Calculated properties

CaF2-type CoSi2, +2% biaxial strain parallel to (001) by r2SCAN → basal-plane ρe-ph at 300 K 9.566 uOhm cm, ρc (phonon-limited, 300 K) 10.40 uOhm cm, electron-phonon coupling strength λ 0.411, electronic mean free path at T = 300 K 10.23 nm; vs lab value: unstrained CoSi2 (Fm-3m): resistivity = 17.25 μΩ cm; unstrained CoSi2 (fluorite, Fm-3m): resistivity = 15 μΩ cm (298 K, approximate)
zinc-blende GaSb (space group F-43m), +0.75% shear strain between [110] and [001] by PBEsol → calculated band gap 0.00 eV; vs lab value: unstrained GaSb (zincblende, F-43m): band gap = 0.81 eV (4 K)
Sb3O4Br (space group P4/mmm) by HSE06 → conduction-band effective mass 0.27 m_0
Ti2GaC (space group R3m) by MACE-MPA-0 (machine-learned potential) (remark: without LO-TO splitting) → maximum zone-center phonon frequency (no LO-TO splitting) 538 cm^-1
Al2Ni2RuGe (space group I4/mmm) by SevenNet-0 (machine-learned potential) (remark: doubtful: the cell and its end members may not have kept one structure) → ΔE_mix vs. P4/mmm RuNi2Al3 and P4/mmm RuNi2Ge3 -6.275 meV atom⁻¹
BiAgF4 (space group I41/amd), +1.6% biaxial strain parallel to (001) by r2SCAN (remark: without LO-TO splitting) → maximum zone-center phonon frequency (no LO-TO splitting) 416 cm^-1
AlZn3Ni4 (space group I4/mmm) by HSE06 → volume per atom 11.8 Å3/atom
Li6OTe2 (space group P-3m1) by LDA → calculated band gap 1.58 eV
AlPtCoMn (space group F-43m) by LDA → density of states within about 0.2 eV of the Fermi energy 0.393 states/eV per atom, mean magnitude of the group velocity on the Fermi surface 4.771 10⁵ m/s, spin polarization near EF 8.28 %, maximum site-projected spin moment 3.354 Bohr magnetons
LuBrI2 (space group P21/m) by PBEsol → θD from the mean sound velocity 105.1 K
ScAt3 (space group Cmcm) by rVV10 → ΔEf -1.12 eV per atom
GeS2 (space group Pna21) by LAK → calculated Eg (direct) 3.159 eV